Relaxed structures from a DFT study of S on O's site in PbZrO3 (Pbam)

They can include metastable forms and reference structures, such as a clean host or a free molecule. Learned potentials proposed many of the starting structures, and made any amorphous part.

A periodic cell (47 O, 16 Pb, 1 S and 16 Zr atoms, charge -1, net moment 1 μB), relaxed in DD-RSH-CAM with forces of up to 0.15 eV/Å left:
80
Lattice="-5.9157 0 8.2202 5.9157 0 8.2202 0 11.8259 0" pbc="T T T"
O -0.367 9.131 1.85
O 0.326 2.732 1.875
S 0.042 5.986 2.036
O -0.009 11.822 2.394
Pb -1.824 4.417 3.925
Pb 1.73 7.404 3.918
Pb 1.095 1.469 4.122
O -1.275 1.784 4.1
O 1.741 4.048 4.114
O -1.3 7.743 4.147
O 1.244 10.016 4.112
Pb -1.105 10.347 4.086
O -2.974 5.954 5.843
O -0.025 11.804 5.79
O 2.967 5.886 5.883
O 2.924 0.023 6.047
O -2.979 0.029 6.065
Zr -1.536 1.435 6.146
O -0.006 5.862 6.12
Zr -1.407 7.351 6.127
Zr 4.355 1.441 6.153
Zr 1.431 4.436 6.157
O -3.141 8.755 6.159
Zr -4.368 10.407 6.17
Zr 1.522 10.393 6.158
O 0.22 2.795 6.328
O -2.733 3.075 6.346
O 3.211 3.107 6.254
O 2.78 8.8 6.388
O -0.144 8.966 6.489
Pb 1.723 7.518 8.022
Pb -4.784 1.532 8.113
Pb -1.696 4.3 8.063
O -1.136 1.248 8.198
O 4.734 1.294 8.211
Pb 1.17 1.609 8.221
O 1.749 4.547 8.213
O -4.006 4.632 8.193
O 4.039 7.149 8.191
O -1.805 7.22 8.233
Pb -1.158 10.162 8.225
Pb 4.701 10.23 8.184
O -4.681 10.531 8.215
O 1.106 10.726 8.195
Pb 4.16 4.594 8.292
Pb -4.145 7.398 8.274
O 2.707 8.94 9.706
O -2.612 3.017 9.954
O 0.28 2.758 10.13
O -0.238 9.015 10.071
O 3.249 3.15 10.21
O -3.303 8.629 10.174
Zr 1.495 10.474 10.249
Zr -1.512 1.348 10.27
Zr 4.396 1.47 10.261
Zr -4.182 4.196 10.276
Zr 1.399 4.482 10.265
O 0.017 5.913 10.335
Zr -1.406 7.304 10.292
Zr -4.429 10.369 10.26
O 2.94 0.058 10.354
Zr 4.085 7.635 10.388
O -2.981 11.785 10.381
O 2.947 5.88 10.511
O -2.857 5.84 10.627
O -0.032 11.799 10.557
O -1.291 1.75 12.319
Pb 1.097 1.67 12.34
O 1.603 4.139 12.332
O -1.591 7.698 12.337
O 1.253 10.05 12.31
Pb -1.1 10.235 12.367
Pb 1.666 7.567 12.537
Pb -1.772 4.418 12.588
O -0.008 11.813 14.136
Zr 1.46 4.483 14.387
Zr -1.424 7.365 14.384
O 0.259 2.796 14.508
O -0.101 5.786 14.455
O -0.213 9.004 14.58

A periodic cell (47 O, 16 Pb, 1 S and 16 Zr atoms, charge -2), relaxed in DD-RSH-CAM with forces of up to 0.15 eV/Å left:
80
Lattice="-5.9157 0 8.2202 5.9157 0 8.2202 0 11.8259 0" pbc="T T T"
O 0.289 2.768 1.884
O -0.418 9.166 1.875
S 0.029 6.025 2.043
Zr 1.467 10.394 2.073
O 0.023 0.041 2.357
Pb -1.819 4.456 3.901
Pb 1.717 7.424 3.94
Pb 1.065 1.421 4.125
O -1.269 1.779 4.115
O 1.718 4.077 4.109
O 1.226 10.003 4.128
Pb -1.256 10.16 4.114
O -1.268 7.706 4.157
O 0.034 0.036 5.856
O -2.894 5.894 5.947
O 2.977 5.877 5.863
O -2.976 0.02 6.076
Zr -1.534 1.42 6.147
O 0.024 5.873 6.148
Zr -1.412 7.335 6.128
O -3.075 8.814 6.056
O 2.95 11.819 6.07
Zr 4.349 1.446 6.168
O 3.193 3.097 6.191
Zr 1.427 4.411 6.167
Zr -4.383 10.414 6.22
Zr 1.503 10.383 6.154
O 2.791 8.777 6.335
O 0.186 2.82 6.359
O -2.765 3.035 6.37
O -0.11 8.955 6.509
Pb 1.699 7.481 7.935
Pb -1.728 4.284 8.027
Pb -4.81 1.573 8.087
O -1.147 1.234 8.211
O 4.691 1.353 8.225
Pb 1.154 1.487 8.224
O -4.046 4.59 8.198
O 1.783 4.553 8.216
O 4.033 7.062 8.154
O -1.793 7.299 8.243
Pb 4.626 10.296 8.176
O -4.608 10.461 8.248
O 1.109 10.737 8.201
Pb 4.226 4.677 8.261
Pb -4.143 7.433 8.339
Pb -1.114 10.147 8.28
O 2.8 9.012 9.324
O -2.639 2.979 9.974
O -0.139 8.953 10.098
O 0.29 2.731 10.161
Zr 1.411 4.465 10.249
O -3.324 8.624 10.21
Zr -1.486 1.328 10.278
Zr 4.389 1.476 10.276
O 3.236 3.157 10.277
Zr -4.2 4.196 10.282
O -0.005 5.872 10.298
Zr -1.395 7.275 10.293
Zr 4.04 7.692 10.31
Zr 1.573 10.36 10.284
O 2.969 0.004 10.362
O -2.95 11.759 10.432
O -0.013 11.738 10.504
O -2.862 5.842 10.586
O 2.918 5.939 10.552
O -1.258 1.674 12.327
Pb 1.114 1.679 12.35
O 1.612 4.134 12.339
O -1.581 7.698 12.325
Pb -1.133 10.309 12.341
Pb 1.701 7.785 12.392
O 1.131 10.149 12.371
Pb -1.79 4.422 12.601
O 0.007 0.023 14.254
Zr 1.458 4.523 14.369
Zr -1.403 7.389 14.356
O 0.248 2.811 14.496
O -0.127 5.769 14.465
O -0.227 9.014 14.635

A periodic cell (47 O, 16 Pb, 1 S and 16 Zr atoms, charge +1, net moment 1 μB), relaxed in DD-RSH-CAM with forces of up to 0.16 eV/Å left:
80
Lattice="-5.9157 0 8.2202 5.9157 0 8.2202 0 11.8259 0" pbc="T T T"
O 0.389 2.674 1.89
O -0.263 9.026 1.874
O -0.043 11.8 2.392
S -0.19 5.71 2.658
Pb 1.15 1.476 4.081
O -1.287 1.88 4.102
O 1.844 3.956 4.136
Pb -1.971 4.207 4.08
Pb 1.869 7.433 4.066
O -1.834 7.859 4.135
O 1.298 10.06 4.113
Pb -1.1 10.35 4.138
O -0.013 0.005 5.816
O -2.959 5.901 5.818
O 2.968 5.912 5.849
O -2.938 0.001 6.053
O 2.95 0.01 6.074
Zr 4.371 1.437 6.145
Zr 1.443 4.455 6.126
O 0.003 5.902 6.077
Zr -1.429 7.352 6.122
Zr -4.354 10.394 6.143
Zr -1.507 1.42 6.17
Zr 1.541 10.4 6.161
O -2.704 3.114 6.273
O 0.209 2.847 6.371
O 3.213 3.107 6.377
O -3.198 8.724 6.423
O 2.757 8.759 6.369
O -0.2 8.978 6.361
Pb -1.664 4.344 8.04
Pb -4.765 1.51 8.125
Pb 1.717 7.523 8.09
Pb 4.786 10.285 8.123
O -1.157 1.268 8.205
O 4.743 1.31 8.223
Pb 1.178 1.649 8.211
Pb 4.132 4.348 8.244
O -4.083 4.589 8.212
O 1.779 4.596 8.208
O -1.784 7.167 8.201
O 4.105 7.181 8.223
Pb -4.104 7.532 8.245
Pb -1.158 10.166 8.218
O -4.732 10.565 8.222
O 1.139 10.612 8.204
O 2.658 8.842 9.948
O -2.55 3.097 10.021
O 0.305 2.764 10.121
O -3.195 8.725 10.097
O -0.24 8.997 10.079
O 3.273 3.188 10.173
Zr 1.399 4.523 10.243
Zr -1.499 1.375 10.265
Zr 4.415 1.444 10.26
Zr -4.179 4.201 10.252
O -0.097 5.84 10.331
Zr -1.431 7.334 10.273
Zr 4.2 7.629 10.263
Zr -4.393 10.381 10.286
Zr 1.503 10.473 10.266
O -3.005 0.03 10.365
O 2.935 0.074 10.37
O -2.99 5.919 10.614
O 2.755 6.066 10.581
O -0.028 11.807 10.594
Pb 1.089 1.607 12.306
O -1.304 1.784 12.329
O 1.653 4.12 12.321
O -1.609 7.694 12.334
O 1.306 10.053 12.326
Pb -1.075 10.206 12.358
Pb -1.754 4.386 12.474
Pb 1.765 7.377 12.457
O -0.004 11.814 14.166
O 0.007 5.909 14.311
Zr 1.42 4.467 14.42
Zr -1.424 7.357 14.403
O 0.228 2.825 14.52
O -0.215 9.006 14.547

A periodic cell (48 O, 16 Pb and 16 Zr atoms), relaxed in DD-RSH-CAM with forces of up to 0.11 eV/Å left:
80
Lattice="-5.9157 0 8.2202 5.9157 0 8.2202 0 11.8259 0" pbc="T T T"
O 0.223 2.8 2.076
Zr 1.436 4.511 2.062
O 0.013 5.915 2.085
Zr -1.426 7.303 2.065
O -0.219 9.014 2.087
O 0.005 11.821 2.428
Pb 1.096 1.544 3.98
Pb -1.819 4.123 3.976
Pb 1.821 7.697 3.984
Pb -1.085 10.276 3.975
O -1.292 1.747 4.137
O 1.714 4.362 4.138
O -1.71 7.447 4.139
O 1.311 10.068 4.137
O 0.006 11.822 5.951
O 2.958 0.001 6.147
Zr 1.404 4.472 6.14
Zr -1.395 7.349 6.143
O -2.947 11.816 6.139
Zr -1.527 1.39 6.168
Zr 4.398 1.382 6.166
O -2.729 3.102 6.233
O 3.199 3.109 6.21
O -3.186 8.709 6.206
O 2.75 8.724 6.229
Zr -4.388 10.436 6.167
Zr 1.532 10.431 6.168
O 0.196 2.85 6.284
O -0.002 5.904 6.274
O -0.185 8.964 6.281
O -2.955 5.909 6.494
O 2.964 5.908 6.493
Pb -1.843 4.347 8.022
Pb 4.077 4.366 8.012
Pb -4.059 7.46 8.022
Pb 1.858 7.485 8.015
O -1.225 1.485 8.238
O 4.686 1.477 8.242
Pb -4.774 1.819 8.17
Pb 1.15 1.807 8.172
O -4.245 4.209 8.248
O 1.67 4.189 8.245
O -1.664 7.621 8.248
O 4.26 7.613 8.249
Pb -1.141 10.005 8.183
Pb 4.776 10.014 8.154
O -4.679 10.333 8.238
O 1.237 10.324 8.238
Zr -1.553 1.427 10.248
O -2.96 5.92 10.204
O 2.984 5.873 10.203
Zr -4.364 10.388 10.248
Zr 1.564 10.378 10.249
Zr 4.369 1.421 10.251
O 0.239 2.786 10.294
Zr 1.434 4.522 10.275
O 0.007 5.912 10.282
Zr -1.428 7.293 10.278
O -0.237 9.034 10.284
O 3.143 3.03 10.38
O -2.751 3.057 10.365
O 2.757 8.746 10.363
O -3.146 8.769 10.375
O -2.945 11.81 10.384
O 2.96 11.819 10.391
O 0.007 11.82 10.624
Pb 1.125 1.548 12.132
Pb -1.103 10.278 12.151
Pb -1.822 4.102 12.254
O 1.709 4.355 12.35
O -1.697 7.464 12.347
Pb 1.826 7.709 12.266
O -1.286 1.736 12.35
O 1.296 10.069 12.352
O 0 11.814 14.226
Zr 1.409 4.464 14.353
Zr -1.398 7.349 14.351
O 0.186 2.857 14.515
O 0.003 5.905 14.486
O -0.182 8.963 14.51

A periodic cell (47 O, 16 Pb, 1 S and 16 Zr atoms, charge +5, atomic moments summing to 0.8 μB), relaxed in r2SCAN with forces of up to 0.15 eV/Å left:
80
Lattice="-5.9157 0 8.2202 5.9157 0 8.2202 0 11.8259 0" pbc="T T T"
O -0.006 2.914 1.833
O -0.214 9.041 1.849
Zr 1.407 10.475 2.095
O 0.086 0.105 2.433
O 1.606 4.279 4.042
O -1.382 1.824 4.135
Pb -1.801 4.473 4.099
O -1.348 7.4 4.085
O 1.334 10.03 4.121
Pb 1.1 1.424 4.246
Pb -1.206 10.332 4.237
Pb 1.393 7.577 4.787
O -0.037 11.817 5.782
O 2.861 0.08 5.997
O 2.926 5.942 5.971
O -2.989 11.809 6.001
Zr 1.421 4.398 6.136
O -2.898 5.817 6.093
O -3.132 8.718 6.119
Zr 4.348 1.423 6.176
Zr -1.589 1.457 6.171
O 3.144 3.138 6.219
O 0.062 5.962 6.237
Zr -1.491 7.385 6.205
O -0.117 8.952 6.238
Zr 1.531 10.421 6.231
O 2.81 8.779 6.326
O 0.088 2.871 6.438
O -2.86 3.036 6.524
Pb -4.462 7.253 7.582
Pb -1.647 4.439 8.009
Pb -4.767 1.384 8.107
O -1.164 1.032 8.216
O 4.696 1.099 8.217
O 1.761 4.699 8.216
Pb 1.655 7.143 8.182
O 4.335 7.09 8.243
Pb 4.705 10.245 8.153
Pb -1.303 10.371 8.199
O -4.738 10.67 8.206
O 1.12 10.669 8.242
Pb 1.187 1.55 8.256
Pb 4.167 4.419 8.329
O -4.395 4.788 8.28
O -1.675 7.211 8.267
O -2.821 2.934 9.954
O 0.088 2.884 10.01
O 3.001 2.935 10.021
O -0.354 9.16 10.102
Zr -4.367 4.067 10.201
O -3.368 8.491 10.19
O 2.619 8.613 10.215
Zr -1.497 1.367 10.275
Zr 4.324 1.431 10.297
Zr 1.457 4.344 10.287
O 0.29 6.089 10.335
S -4.234 7.217 10.31
Zr -1.204 7.386 10.252
Zr 4.274 7.548 10.268
Zr 1.496 10.413 10.278
O -2.776 11.567 10.338
O 3.298 5.679 10.413
O -3.173 6.096 10.447
O 3.031 11.689 10.467
O 0.104 0.083 10.669
O -1.378 1.84 12.31
O 1.714 4.184 12.344
Pb 1.592 7.485 12.314
O -1.465 7.671 12.282
O 1.204 9.918 12.312
Pb -1.26 10.26 12.273
Pb 1.164 1.444 12.374
Pb -1.763 4.221 12.565
O -0.012 0.011 14.047
O 0.104 5.989 14.244
Zr -1.486 7.356 14.334
Zr 1.488 10.37 14.341
Zr 1.409 4.343 14.403
O 0.105 2.822 14.521
O -0.136 8.941 14.641

A periodic cell (47 O, 16 Pb, 1 S and 16 Zr atoms, charge +6), relaxed in HSE06 with forces of up to 0.22 eV/Å left:
80
Lattice="-5.9157 0 8.2202 5.9157 0 8.2202 0 11.8259 0" pbc="T T T"
O 0.02 2.855 1.866
O -0.225 9.035 2.055
Zr 1.405 10.457 2.079
S 1.593 7.187 2.353
O 0.041 0.014 2.501
O 1.53 4.269 4.043
Pb -1.344 10.446 3.995
O -1.378 1.788 4.129
Pb -1.83 4.347 4.113
O -1.665 7.432 4.076
O 1.628 10.007 4.127
Pb 1.083 1.494 4.271
Pb 1.831 7.866 4.756
O -0.111 11.709 5.749
O 2.603 6.218 5.985
O -3.095 0.126 6.097
O 2.802 0.194 6.11
Zr 1.376 4.429 6.098
O -3.163 6.031 6.064
Zr -1.418 7.36 6.132
O 0.231 8.594 6.1
Zr -4.376 10.374 6.104
Zr -1.571 1.474 6.176
Zr 4.375 1.476 6.167
O 3.24 3.254 6.194
O -0.294 5.626 6.204
Zr 1.504 10.526 6.244
O 0.238 2.723 6.342
O -2.984 8.822 6.279
O -2.705 3.181 6.37
O 2.951 8.913 6.353
Pb -4.222 7.355 7.679
Pb -1.593 4.522 7.988
Pb 4.729 10.405 7.979
Pb -4.717 1.383 8.067
Pb 1.71 7.285 8.133
O -1.157 1.087 8.214
O 4.718 1.121 8.22
O 1.709 4.638 8.186
O 4.256 7.077 8.208
O -4.724 10.588 8.226
O 1.1 10.588 8.231
Pb 1.224 1.634 8.285
O -4.364 4.674 8.26
O -1.689 7.183 8.253
Pb -1.338 10.468 8.309
Pb 4.115 4.429 8.353
O 0.135 2.842 10.086
O -2.825 2.909 10.09
O 3.006 2.933 10.064
O -3.496 8.411 10.137
O 2.644 8.639 10.134
Zr -4.365 4.042 10.204
Zr 4.274 7.567 10.229
O -0.339 9.104 10.179
Zr -1.479 1.387 10.271
Zr 4.347 1.45 10.268
Zr 1.447 4.423 10.276
Zr -1.264 7.382 10.265
Zr 1.495 10.409 10.277
O -2.743 11.537 10.26
O 3.197 5.709 10.377
O 0.13 6.011 10.386
O -3.272 6.08 10.464
O 3.078 11.656 10.458
O 0.068 0.024 10.63
Pb 1.199 1.582 12.294
O -1.309 1.783 12.335
O 1.668 4.135 12.337
Pb 1.768 7.481 12.342
O -1.785 7.645 12.303
O 1.367 9.991 12.32
Pb -1.249 10.35 12.257
Pb -1.706 4.231 12.51
O -0.22 5.674 14.193
O -0.177 11.627 14.211
Zr 1.388 4.379 14.431
Zr -1.362 7.332 14.383
O 0.266 2.66 14.493
O 0.054 8.739 14.539

A periodic cell (47 O, 16 Pb, 1 S and 16 Zr atoms, charge +5, atomic moments summing to 0.8 μB), relaxed in HSE06 with forces of up to 0.11 eV/Å left:
80
Lattice="-5.9157 0 8.2202 5.9157 0 8.2202 0 11.8259 0" pbc="T T T"
O 0.042 2.87 1.872
O -0.198 9.006 1.863
Zr 1.404 10.47 2.1
O 0.05 0.066 2.425
O 1.615 4.286 4.044
Pb -1.832 4.375 4.039
O -1.372 1.802 4.137
O -1.564 7.469 4.096
O 1.326 10.05 4.121
Pb -1.172 10.332 4.249
Pb 1.072 1.444 4.265
Pb 1.392 7.584 4.797
O -0.044 11.807 5.796
O 2.884 0.057 6.008
O 2.873 5.977 6.016
Zr 1.407 4.405 6.124
O -2.976 11.813 6.057
Zr 4.344 1.419 6.174
Zr -1.585 1.466 6.183
O 3.151 3.134 6.189
O -2.947 5.861 6.181
O 0.01 5.93 6.173
Zr -1.495 7.381 6.235
O -3.161 8.714 6.165
O -0.12 8.939 6.201
Zr 1.538 10.43 6.222
O 2.788 8.772 6.286
O 0.142 2.818 6.365
O -2.829 3.07 6.45
Pb -4.501 7.275 7.564
Pb -1.76 4.513 7.974
Pb -4.801 1.377 8.079
Pb 4.73 10.184 8.136
O -1.144 1.075 8.224
O 4.694 1.163 8.213
Pb 1.182 1.591 8.245
O 1.751 4.632 8.205
Pb 1.747 7.145 8.189
O 4.275 7.191 8.225
Pb -1.263 10.35 8.208
O -4.76 10.661 8.211
O 1.117 10.655 8.233
Pb 4.128 4.398 8.344
O -4.333 4.715 8.285
O -1.641 7.258 8.275
O 0.169 2.82 10.094
O -2.756 2.981 10.06
O 3.083 3.001 10.09
O -0.33 9.146 10.123
Zr -4.348 4.045 10.217
O -3.374 8.477 10.199
O 2.62 8.627 10.189
Zr -1.503 1.352 10.268
Zr 4.335 1.415 10.29
Zr 1.45 4.362 10.284
O 3.302 5.692 10.348
O 0.267 6.048 10.297
S -4.213 7.205 10.305
Zr -1.177 7.378 10.262
Zr 4.27 7.566 10.265
Zr 1.495 10.421 10.27
O -2.802 11.582 10.317
O -3.159 6.1 10.422
O 2.984 11.739 10.443
O 0.059 0.033 10.69
Pb 1.134 1.464 12.336
O -1.361 1.812 12.314
O 1.725 4.221 12.343
O -1.491 7.647 12.276
Pb 1.737 7.562 12.341
O 1.26 9.943 12.322
Pb -1.22 10.258 12.28
Pb -1.777 4.157 12.534
O -0.002 0.013 14.081
O 0.066 5.965 14.313
Zr -1.498 7.343 14.294
Zr 1.502 10.392 14.35
Zr 1.395 4.353 14.395
O 0.119 2.816 14.486
O -0.136 8.925 14.624

A periodic cell (47 O, 16 Pb, 1 S and 16 Zr atoms, charge +4), relaxed in HSE06:
80
Lattice="-5.9157 0 8.2202 5.9157 0 8.2202 0 11.8259 0" pbc="T T T"
O -0.245 9.067 1.734
O 0.133 2.765 1.902
O -0.039 11.776 2.49
S 1.332 6.676 2.62
O -1.153 7.504 4.05
Pb -1.171 10.379 4.037
Pb 1.156 1.359 4.059
O -1.41 1.795 4.122
O 1.744 4.001 4.084
Pb -1.835 4.429 4.093
O 1.241 9.809 4.104
Pb 1.277 7.622 4.929
O 2.91 5.998 5.732
O -0.048 11.748 5.763
O 2.917 0.042 5.926
O -2.797 5.738 6.009
O 0.177 6.026 6.03
O -3.033 0.033 6.062
Zr -1.567 1.454 6.143
Zr 1.444 4.379 6.133
Zr -1.625 7.375 6.145
O 2.784 8.736 6.122
Zr 4.366 1.462 6.187
Zr 4.402 7.351 6.156
Zr 1.513 10.477 6.226
O 3.211 3.179 6.298
O -3.098 8.758 6.319
O 0.013 8.792 6.344
O 0.096 2.89 6.41
O -2.848 3.021 6.459
Pb -4.718 7.43 7.923
Pb -1.714 4.404 8.026
Pb -4.701 1.339 8.115
O -1.178 1.115 8.219
O 4.724 1.153 8.213
O 1.731 4.655 8.197
O -1.402 7.073 8.197
O 4.571 7.074 8.235
Pb 4.717 10.308 8.185
O -4.749 10.699 8.201
O 1.216 10.7 8.206
Pb 1.161 1.612 8.273
O -4.313 4.75 8.278
Pb -1.273 10.327 8.255
Pb 4.098 4.42 8.377
Pb 1.131 7.291 8.369
O -0.07 8.926 9.874
O 3.08 3.012 10.045
O -2.695 3.102 9.984
O -2.889 8.973 9.985
O 0.187 2.812 10.101
O 2.708 8.723 10.134
Zr -4.366 4.093 10.24
Zr -1.478 7.531 10.232
Zr -1.552 1.39 10.265
Zr 4.336 1.424 10.294
Zr 1.433 4.411 10.278
O 0.187 6.068 10.332
Zr 4.236 7.549 10.256
Zr -4.409 10.291 10.263
Zr 1.487 10.405 10.286
O -3.105 0.086 10.413
O 3.238 5.73 10.407
O 2.941 11.781 10.443
O -3.122 6.05 10.561
O -0.114 11.729 10.595
O -1.371 1.81 12.313
O 1.701 4.193 12.336
Pb 1.178 7.373 12.292
O -1.162 7.679 12.294
O 1.189 9.937 12.318
Pb 1.116 1.573 12.373
Pb -1.24 10.405 12.393
Pb -1.792 4.247 12.491
O -0.056 11.796 14.042
O 0.147 6.034 14.264
Zr 1.523 10.365 14.322
O 0.181 2.794 14.445
Zr 1.425 4.397 14.439
O -0.119 8.932 14.684

A periodic cell (47 O, 16 Pb, 1 S and 16 Zr atoms, charge +3, atomic moments summing to 0.8 μB), relaxed in HSE06:
80
Lattice="-5.9157 0 8.2202 5.9157 0 8.2202 0 11.8259 0" pbc="T T T"
O -0.267 9.104 1.819
O 0.117 2.764 1.894
S 1.272 6.619 2.321
O -0.038 11.81 2.48
Pb -1.148 10.386 4.019
Pb 1.155 1.325 4.098
O -1.405 1.801 4.118
O 1.726 4.093 4.085
Pb -1.849 4.395 4.1
O -1.216 7.496 4.055
O 1.269 9.965 4.119
Pb 1.317 7.595 4.793
O -0.053 11.768 5.783
O 2.902 0.055 5.946
O 3.005 5.896 5.92
O -2.85 5.798 6.047
O -3.049 0.062 6.074
Zr -1.555 1.452 6.145
Zr 1.42 4.391 6.143
O 0.102 5.953 6.091
Zr -1.584 7.378 6.119
Zr -4.379 10.365 6.095
Zr 4.361 1.45 6.192
Zr 4.367 7.368 6.198
O 2.882 8.817 6.243
Zr 1.531 10.44 6.226
O 3.185 3.129 6.29
O -3.047 8.798 6.332
O 0.126 2.844 6.397
O -2.802 3.066 6.377
O 0.005 8.822 6.38
Pb -4.639 7.395 7.793
Pb -1.741 4.457 8.01
Pb -4.709 1.328 8.127
O -1.18 1.128 8.221
O 4.731 1.143 8.217
Pb 1.167 1.601 8.249
O -4.266 4.639 8.249
O 1.705 4.621 8.212
O -1.398 7.093 8.213
Pb -1.258 10.3 8.203
Pb 4.731 10.283 8.184
O -4.743 10.705 8.206
O 1.188 10.726 8.217
Pb 4.069 4.466 8.35
O 4.605 7.101 8.262
Pb 1.095 7.299 8.318
O -0.081 8.928 9.887
O -2.668 3.102 10.033
O -2.91 8.959 10.041
O 0.205 2.789 10.126
O 3.092 3.032 10.064
O 2.696 8.738 10.101
Zr -4.366 4.065 10.237
Zr -1.489 7.531 10.249
Zr -1.545 1.394 10.263
Zr 4.333 1.434 10.29
Zr 1.422 4.411 10.275
Zr 4.211 7.557 10.257
Zr -4.4 10.307 10.271
Zr 1.482 10.409 10.283
O -3.102 0.098 10.405
O 3.212 5.745 10.39
O 0.162 6.057 10.353
O 2.933 11.789 10.446
O -3.139 6.041 10.453
O -0.11 11.733 10.63
O -1.365 1.795 12.323
O 1.699 4.204 12.332
Pb 1.151 7.341 12.295
O -1.198 7.65 12.321
O 1.198 9.937 12.319
Pb 1.107 1.557 12.356
Pb -1.241 10.409 12.395
Pb -1.809 4.237 12.532
O -0.064 11.771 14.044
O 0.166 6.034 14.274
O 0.179 2.779 14.442
Zr 1.421 4.378 14.425
O -0.054 8.908 14.691

A periodic cell (47 O, 16 Pb, 1 S and 16 Zr atoms, charge +2), relaxed in HSE06 with forces of up to 0.11 eV/Å left:
80
Lattice="-5.9157 0 8.2202 5.9157 0 8.2202 0 11.8259 0" pbc="T T T"
O 0.319 2.583 1.867
O -0.195 9.025 1.85
O -0.044 11.75 2.435
S 0.165 5.907 2.482
Pb 1.166 1.338 4.116
O -1.312 1.756 4.103
O 1.866 3.999 4.096
Pb -1.877 4.291 4.131
O -1.793 7.798 4.135
O 1.363 10.064 4.119
Pb -1.162 10.434 4.086
Pb 1.792 7.586 4.351
O -0.039 11.773 5.812
O -3.008 5.937 5.854
O 2.965 0.017 6.008
O 2.882 5.985 5.976
O -2.959 0.014 6.103
Zr 1.449 4.44 6.098
O -0.052 5.863 6.087
Zr -4.335 10.336 6.126
Zr -1.512 1.469 6.158
Zr 4.394 1.464 6.182
Zr -1.457 7.377 6.15
Zr 1.537 10.411 6.202
O 0.216 2.811 6.339
O -2.722 3.109 6.251
O 2.783 8.77 6.345
O 3.244 3.148 6.357
O -0.123 8.924 6.44
O -3.099 8.76 6.456
Pb -1.58 4.466 8.042
Pb -4.686 1.345 8.061
Pb 1.718 7.412 8.054
Pb -1.201 10.337 8.123
O 4.764 1.143 8.21
O -1.127 1.197 8.217
Pb 1.255 1.629 8.212
O -4.061 4.536 8.226
O 1.737 4.614 8.207
O 4.154 7.164 8.206
Pb 4.747 10.314 8.154
O -4.748 10.662 8.202
O 1.155 10.761 8.216
Pb 4.114 4.469 8.284
O -1.847 6.974 8.265
Pb -4.176 7.443 8.266
O 2.703 8.851 9.913
O -3.09 8.783 9.996
O -0.13 8.975 9.975
O 0.336 2.732 10.123
O 3.231 3.129 10.121
O -2.425 3.224 10.096
Zr -4.242 3.989 10.213
Zr -1.354 7.521 10.246
Zr 4.239 7.651 10.247
Zr -1.465 1.404 10.261
Zr 4.393 1.447 10.265
Zr 1.395 4.499 10.268
O -0.139 5.844 10.313
Zr -4.368 10.365 10.275
Zr 1.497 10.454 10.282
O 2.936 0.035 10.404
O -3.038 0.11 10.353
O 2.955 5.957 10.546
O -4.102 6.148 10.459
O -0.07 11.775 10.692
Pb 1.181 1.604 12.314
O -1.308 1.842 12.338
O 1.604 4.152 12.324
O -1.72 7.56 12.273
O 1.356 9.993 12.323
Pb -1.673 4.245 12.524
Pb 1.776 7.322 12.453
Pb -1.124 10.391 12.485
O -0.014 11.793 14.06
O -0.023 5.861 14.308
Zr 1.438 4.426 14.436
Zr -1.4 7.339 14.383
O 0.225 2.775 14.512
O -0.18 8.99 14.507

A periodic cell (47 O, 16 Pb, 1 S and 16 Zr atoms, charge +1, atomic moments summing to 0.8 μB), relaxed in HSE06:
80
Lattice="-5.9157 0 8.2202 5.9157 0 8.2202 0 11.8259 0" pbc="T T T"
O -0.343 9.128 1.838
O 0.277 2.78 1.852
O 0.029 0.01 2.428
S 0.131 6.061 2.58
Pb 1.973 7.435 4.018
Pb 1.167 1.408 4.112
O -1.317 1.778 4.113
O 1.817 3.946 4.126
Pb -1.847 4.396 4.092
O -1.835 7.883 4.12
O 1.314 9.927 4.107
Pb -1.18 10.416 4.09
O 2.918 5.963 5.749
O -2.985 5.92 5.813
O 0.002 11.809 5.778
O 2.936 0.008 6.031
O -0.02 5.901 6.034
Zr 4.37 1.46 6.143
Zr 1.44 4.435 6.114
Zr -1.453 7.395 6.113
Zr -4.369 10.354 6.14
O -2.953 11.821 6.056
Zr -1.528 1.447 6.161
Zr 1.518 10.362 6.164
O 0.188 2.835 6.389
O -2.763 3.08 6.384
O 3.206 3.134 6.429
O -3.173 8.726 6.424
O 2.761 8.738 6.386
O -0.187 8.979 6.411
Pb -4.72 1.447 8.141
Pb -1.652 4.4 8.075
Pb 1.635 7.408 8.062
Pb 4.707 10.386 8.133
O -1.123 1.115 8.208
O 4.752 1.167 8.221
Pb 1.22 1.556 8.2
Pb 4.161 4.387 8.249
O -4.083 4.743 8.232
O 1.798 4.74 8.192
O -1.778 7.085 8.199
O 4.088 7.073 8.225
Pb -4.172 7.393 8.229
Pb -1.227 10.266 8.188
O -4.752 10.642 8.216
O 1.125 10.703 8.204
O -2.604 3.037 9.924
O 2.578 8.766 9.91
O 0.265 2.779 10.067
O 3.212 3.131 10.09
O -3.242 8.637 10.111
O -0.274 9.057 10.066
Zr -1.392 7.348 10.23
Zr 4.184 7.642 10.25
Zr -1.487 1.375 10.265
Zr 4.405 1.466 10.283
Zr -4.194 4.19 10.261
Zr 1.435 4.461 10.264
Zr -4.416 10.343 10.266
Zr 1.48 10.438 10.264
O 2.976 0.001 10.381
O 0.046 5.935 10.352
O -2.959 11.786 10.395
O 0.006 0.004 10.672
O -2.821 5.836 10.683
O 2.934 5.941 10.666
Pb 1.13 1.566 12.345
O -1.326 1.816 12.324
O 1.572 4.117 12.34
O -1.629 7.739 12.329
O 1.328 10.005 12.32
Pb -1.13 10.292 12.346
Pb -1.694 4.46 12.434
Pb 1.714 7.338 12.436
O -0.007 11.821 14.091
O -0.034 5.891 14.298
Zr 1.424 4.434 14.417
Zr -1.429 7.392 14.433
O 0.206 2.8 14.582
O -0.199 9.001 14.566
